PBEsol run on GaVC2 (R3m), (11-20) surface, 8.2 Å film finished: EA = 3.99 eV
revPBE run on Ge4TeSe3, sheet finished: EA = 3.25 eV
RPBE run on AlP, sheet finished: EA = 3.01 eV
LDA run on rhombohedral BN, 2D slab, 1 layer thick finished: EA = 1.49 eV; vs measured: BN (cubic, F-43m): electron affinity -0.3 eV
PBEsol+D3(BJ) run on SrCaTe2 (No. 123), (110) slab, 12.9 Å thick finished: EA = 2.62 eV
PBE run on InGaSb2 (No. 156), (11-20) slab, 4.5 Å thick finished: EA = 3.71 eV
LDA run on InSbSe3 (No. 160), 2D slab, 1 layer thick (remark: doubtful) finished: EA = 5.21 eV
PBE run on InAl4Sb5 (No. 44), (100) slab, 4.5 Å thick finished: EA = 3.68 eV
PBEsol run on ZrS2, 2D slab finished: EA = 5.35 eV
HSE06@PBE run on CdZnSe2 (No. 160), (11-20) slab, 4.1 Å thick finished: EA = 3.38 eV
HSE03 run on Cu2O (Pn-3m), (111) surface, 9.8 Å film finished: EA = 3.94 eV; vs measured: Cu2O (cuprite, Pn-3m): electron affinity 3.1 eV (300 K, approximate)
WC run on Cd2SSe (R3m), (11-20) surface, 8.6 Å film finished: EA = 4.46 eV
HSE06@PBE run on Li2AgAlN2 (No. 31), (100) slab, 8.0 Å thick (remark: doubtful: the cells may differ in a second way, such as a distortion that only some of them made, so their differences needn't come from the stated change) finished: EA = 2.21 eV
PBE+D3(BJ) run on wurtzite CdS (No. 186), (10-10) slab, 7.1 Å thick finished: EA = 4.27 eV; vs measured: CdS (P63mc): electron affinity 4.8 eV (single crystal, photoemission)
SCAN run on SnGeBi4Te8 (P-1), sheet, 2 layers finished: EA = 4.44 eV
PBEsol run on Mo2SeSTe2, 2D slab (remark: doubtful) finished: EA = 4.44 eV
HSE06@PBE run on ZrGeO4 (Cmmm), (010) surface, 16.9 Å film finished: EA = 5.72 eV
PBEsol run on HfMoN2O2 (No. 12), (110) slab, 3.7 Å thick finished: EA = 4.31 eV
PBE run on TiSiO4 (Cmmm), (100) surface, 15.6 Å film finished: EA = 6.49 eV
PBEsol run on Cd2Hg2S3Se (No. 156), (11-20) slab, 10.7 Å thick finished: EA = 4.44 eV
r²SCAN run on Al4PBi2Sb (P3m1), (11-20) surface, 8.7 Å film finished: EA = 3.71 eV
PBE+D3 run on tetragonal SiS2 (I-42d), (110) surface, 11.4 Å film finished: EA = 4.34 eV
HSE06 run on Ga2AlN3 (No. 156), (11-20) slab, 8.0 Å thick finished: EA = 3.57 eV
PBEsol run on CrI3, 2D slab finished: EA = 4.36 eV